crystal & symmetry & case & observed & theory & result \\
\hline
BaCaSi & Pnma & - & - & HSE06 & calculated band gap E$_g$ 0.6 eV \\
SnB$_4$O$_7$ & #31 & - & - & r²SCAN, under hydrostatic pressure & bulk modulus from hydrostatic compression 146.3 GPa \\
cubic perovskite YAlO$_3$ & #221 & - & YAlO3 (P63/mmc): volume = 12.34 Å³/atom (diffraction) & HSE06 & atomic volume 10 Å^3/atom \\
Gd$_3$MoO$_7$ & #19 & - & - & r²SCAN+U & calculated band gap E$_g$ 1.7 eV \\
TiCo$_5$ & #65 & compare: mixture & - & PBEsol & V$_0$ (PBEsol) 10.93 Å^3/atom; formation energy calculated with the PBEsol functional -0.168 eV per atom; maximum local magnetic moment (PBEsol) 1.36 Bohr magnetons \\
IrGa$_3$ & #136 & - & - & r2SCAN & crystal density 9.49 g/cc; decomposition energy (negative if stable) 31 meV per atom; cohesive energy (E$_{coh}$) 4.29 eV per atom \\
CsMo$_3$Se$_3$ & #176 & - & - & r2SCAN & shear modulus of elasticity 17 GPa; elastic modulus 43 GPa \\
FeAsO$_3$ & #62 & - & - & r²SCAN+U & bulk elastic modulus 147 GPa \\
Sr$_3$Fe$_2$O$_5$ & #71 & - & - & r²SCAN+U & net magnetization 0.0 μB per atom \\
Sr$_3$CaO$_4$ & #221 & - & - & derived from diffusion Monte Carlo on cohesion (with LDA's fixed nodes) and from the RPA on formation and cohesion (on r²SCAN's orbitals) & RPA underestimate of E$_{coh}$ 0.15 eV per atom \\
Ca$_2$LaO$_2$(AsO$_4$) & #36 & spin-unpolarized & - & r2SCAN & ΔE$_f$ -2.9 eV per atom \\
C$_{18}$H$_{10}$O$_3$NSF$_5$ & #4 & - & - & HSE06+D3 & ΔE$_f$ -0.3 eV per atom \\